Simulation summary

Crystal, Symmetry, System, Method, Enthalpy of formation [eV atom⁻¹], experiment
Zr4RhGa, I422, -, r2SCAN, -0.55, -
SrPd3O6, "Cmmm, no. 65", -, r²SCANh, -1.06, -
Mn3Al5, "P4/mmm, no. 123", treated as non-magnetic, r2SCAN, -0.01, -
Er2Ni2In, "P4/mbm, no. 127", -, r2SCAN, -0.56, -
Rb2Sn2O3, "Pnma, no. 62", -, r²SCAN+rVV10, -1.60, -
Bi3ScSe6, P21/m, -, r²SCAN+rVV10, -0.73, -
DyBi2O4Cl, "P4/mmm, no. 123", -, r²SCANh, -2.24, -
orthorhombic perovskite NaTaO3, "Pnma, no. 62", -, r2SCAN, -2.90, "formation enthalpy = -1378 kJ/mol (orthorhombic perovskite, powder, 298 K, oxide melt solution calorimetry with thermochemical cycle)"